Crystal  Space group  System  Functional  Remark  Result  experiment
Zn<sub>2</sub>HgSSe<sub>2</sub>  I-4m2, #119  -  Stillinger-Weber (force field)  -  volume 23.5 Å3/atom  -
antifluorite dilithium oxide  -  -  HSE06@PBE  -  calculated bandgap energy 6.67 eV  band gap = 8.0 eV
zinc-blende InP  F-43m  -1.5% biaxial strain in the (111) plane  Vashishta (force field)  -  E(ε) − E(0) 4.837 meV per atom; average in-plane stress (tensile positive) -2.083 GPa  -
zinc-blende carborundum  -  pressurized to 6 GPa  DFT-PBE  -  hole eff. mass (directional harmonic avg.) 0.500 mₑ  SiC (3C, F-43m) at ambient pressure: hole mass = 0.45 m_e
magnesium germanium nitride (MgGeN<sub>2</sub>)  P3m1, #156  -  DFT (r2SCAN)  -  G<sub>H</sub> 79.41 GPa; Young's modulus E in the Hill approximation 202.3 GPa; elastic tensor component C<sub>11</sub> 277.3 GPa; elastic tensor component C<sub>12</sub> 104.1 GPa; elastic tensor component C<sub>13</sub> 71.27 GPa  -
AgCuIn<sub>2</sub>  P3m1, #156  -  DFT-PBE  doubtful: it includes the strain energy of another functional's geometry  formation energy from the elements 0.18 eV per atom  -
LaPt5  P6/mmm  -  DFT (r2SCAN)  -  phonon-limited in-plane resistivity ρ<sub>ab</sub> at 300 K 32.11 μΩ·cm; phonon-limited resistivity along the c axis at 300 K 14.65 μΩ·cm; EPC constant λ 0.462; mean free path of electrons at 300 K 5.148 nm  -
Ti3CN2  P-3m1  -  DFT (r2SCAN)  -  electronic density of states near the Fermi level (within about 0.2 eV) 0.378 states/eV per atom  -
C  Fd-3m  -  PW91  -  calculated bandgap energy 4.32 eV  band gap = 5.5 eV (diamond)
D022 vanadium trialuminide  -  -2.4% [110] uniaxial strain  DFT (r2SCAN)  -  volume 14.2 Å3/atom  -
AlBP<sub>2</sub>  P-4m2, #115  (110) in-plane biaxial strain of -2.25%, no out-of-plane cell relaxation  DFT-PBEsol  -  E(ε) − E(0) 15.02 meV per atom; average in-plane stress (tensile positive) -6.885 GPa  -
common salt (NaCl)  -  -  DFT-PBE  -  m<sub>e</sub>* 0.40 mₑ  -